Computed values

beta-BeO, +2% uniaxial strain along [110]
functional: WC
computed smallest direct gap: 7.151 eV
expt.: unstrained BeO (wurtzite, P63mc): band gap 10.6 eV

monoclinic NaAuPbTe2 (space group P2/c)
functional: PET-MAD-S 1.6 (machine-learned potential)
energy of formation: -0.6 eV per atom

NaLiSeO4 (space group I-4)
functional: SevenNet-l3i5 (machine-learned potential)
energy of formation: -1.4 eV per atom

monoclinic AlSiTe3 (space group C2/m)
functional: r²SCAN+rVV10
mean distance from Si to its 4 nearest neighbours: 2.455 Å

CaGaAlTe4 (space group P4/nbm)
functional: DFT-PBEsol
elastic Debye temperature: 195.3 K

cubic BaZrO3
functional: MACE-MPA-0 (machine-learned potential)
volume: 15 Å³ per atom
expt.: volume 14.73 Å³/atom (diffraction)

hexagonal W3N (space group P6_322)
functional: DFT-PBEsol
lowest optical phonon at the zone centre (negative if imaginary): 105.6 cm⁻¹

orthorhombic Ti5AlMo3Ni3 (space group Cmm2)
functional: DFT (r2SCAN)
energy of formation: -0.3 eV per atom

rhombohedral Hf3N4 (space group R-3m)
functional: HISS
computed band gap: 2.4 eV
expt.: Hf3N4 (I-43d): band gap 1.8 eV (at an unstated temperature, by x-ray absorption and emission)

SrRuTeO6 (space group P312)
functional: DFT-PBEsol
largest spin moment on one atom: 1.232 μB

orthorhombic LuScN2 (space group Cmmm)
functional: HSEsol+SOC
computed band gap: 0.7 eV

tetragonal ordered LiCl0.5Br0.5 (space group P-4m2), at 1 GPa
functional: r²SCAN+D3(BJ)
remark: without LO-TO splitting
top optical phonon: 409 cm⁻¹

monoclinic Au2Al (space group C2/m)
functional: PET-OMAD-S (machine-learned potential)
energy of formation: -0.3 eV per atom
expt.: Au2Al (γ): formation enthalpy -104.7 kJ/mol

2H-CuAlO2 (space group P6_3/mmc)
functional: DFT (LDA)
volume: 10 Å³ per atom
expt.: volume 9.99 Å³/atom (diffraction)

tetragonal CuAuAgIn (space group I-4m2)
functional: MACE-MPA-0 (machine-learned potential)
remark: without LO-TO splitting
top optical phonon: 143 cm⁻¹

rhombohedral ordered GeS0.8Te0.2 (space group R-3m)
functional: DFT (r2SCAN)
lowest optical phonon at the zone centre (negative if imaginary): -153.9 cm⁻¹

9R-BaRuO3 (space group R-3m), -2.4% uniaxial strain along [11-20]
functional: r²SCAN+SOC
energy relative to the unstrained cell: 3.894 meV/atom
uniaxial stress, positive in tension: -3.745 GPa

triclinic CdGa2Se3Te (space group P1)
functional: DFT (r2SCAN)
mean electronic relative permittivity: 7.068
long-wavelength refractive index (mean over directions): 2.659

rhombohedral VNbMoP3 (space group R3)
functional: hybrid DFT (HSE06)
computed band gap: 0.0 eV

cubic AgTeF6 (space group Fm-3m)
functional: PET-MAD-S 1.6 (machine-learned potential)
volume: 20 Å³ per atom

CsNaPdH2 (space group I4mm), +1.5% biaxial strain in the (001) plane
functional: DFT-PBEsol
remark: without LO-TO splitting
top optical phonon: 1769 cm⁻¹

CaCl2-type RuO2
functional: hybrid DFT (HSE06)
computed band gap: 0.0 eV
expt.: RuO2 (P42/mnm): band gap 0 eV (a metal, no gap)

SiO2 (space group P6322), +2.4% uniaxial strain along [0001]
functional: non-SCC DFTB (tight binding)
remark: without LO-TO splitting
top optical phonon: 1195 cm⁻¹
expt.: unstrained SiO2 (rutile (stishovite), P42/mnm): highest zone-centre phonon 967 cm⁻¹ (Raman scattering)

CsK2YNb2O8 (space group P-3m1)
functional: DFT (LDA)
mean electron mass: 0.97 electron masses